Computed values

With DFT (r2SCAN), we obtain for CoIrSb6 [C2/m] an E_form of -0.27 eV/atom. Calculations on UAuGa [P63/mmc] with DFT (r2SCAN) yield a nearest-neighbour Au–Ga distance of 2.77 angstrom and a shortest U–U bond length of 2.97 angstrom. Calculations on monoclinic intermetallic Ca5Ag2Sn5 [C2/m, monoclinic] with DFT (r2SCAN) yield an E_form of -0.59 eV/atom. Calculations on hexagonal YNiSb (yttrium nickel antimonide) [P63/mmc, hexagonal] with DFT (r2SCAN) yield an atomic volume of 21.1 Å3/atom. Experimentally, YNiSb (F-43m) has a volume of 20.96 Å³/atom (diffraction). With DFT (r2SCAN), we obtain for Ca2Ta2O7 [Cmc21] a K of 101 GPa. Calculations on rhombohedral Pb4HgF10 (lead mercury fluoride) [R-3m, rhombohedral] with DFT (r2SCAN) yield a me* of 1.60 m₀. Calculations on cubic Ra2CoReO6 (radium cobalt rhenium oxide) [Fm-3m, cubic] with r²SCAN+U yield an atomic volume of 13.9 Å3/atom. Calculations on tetragonal intermetallic Mn6RuRh [P4/mmm, tetragonal] with DFT (r2SCAN) yield an electron occupation of the 3d subshell per manganese atom of 5.5, a DOS-weighted average of E − EF over occupied Mn 3d states of -3.32 eV, an electron occupation of the 4d subshell per ruthenium atom of 7.7, a DOS-weighted average of E − EF over occupied Ru 4d states of -2.38 eV, an electron occupation of the 4d subshell per rhodium atom of 8.5 and a DOS-weighted average of E − EF over occupied Rh 4d states of -2.86 eV.